MoWSe2S2 (space group P-3m1, no. 164)
functional: DFT (r2SCAN)
r2SCAN gap without the coupling: 0.90 eV
measured: MoWSe2S2 (alloy, P63/mmc): optical gap = 1.74 eV (nanostructure, UV-Vis absorbance)